RPA@r2SCAN predicts that CaIrCoSi2 in I-4m2 has an energy of formation of -0.69 eV per atom.

r²SCAN predicts that Cs4AuCuAs2 in C2/m (remark: without LO-TO splitting) has a top optical phonon of 263 cm⁻¹.

PBEsol gives Ta3Pd2Zn in #99 (remark: without LO-TO splitting) a top optical phonon of 215 cm⁻¹.

PET-MAD-S 1.6 (machine-learned potential) predicts that GaAlBAs3 in #20 has a volume of 19.3 Å³ per atom.

In experiments on NiWO4 (P2/c), the ordered moment is 2.25 μB (single crystal, for Ni, single-crystal neutron diffraction). PBEsol+U gives wolframite-type NiWO4 (remark: not the ground state) a largest spin moment on one atom of 1.773 μB.

HSE06 predicts that ZrRuCuZn in #47 has an energy of formation of -0.28 eV per atom.

MACE-MPA-0 (machine-learned potential) predicts that ZnLa2 in #123 has an elastic constant C44 of 27.24 GPa, a Poisson's ratio (Hill average) of 0.256, a longitudinal speed of sound in a polycrystal of 3.178 km/s, a transverse speed of sound in a polycrystal of 1.820 km/s and an elastic Debye temperature of 194.1 K.

WC predicts that CaSnSe2 in #166 has a calculated smallest direct gap of 0.821 eV.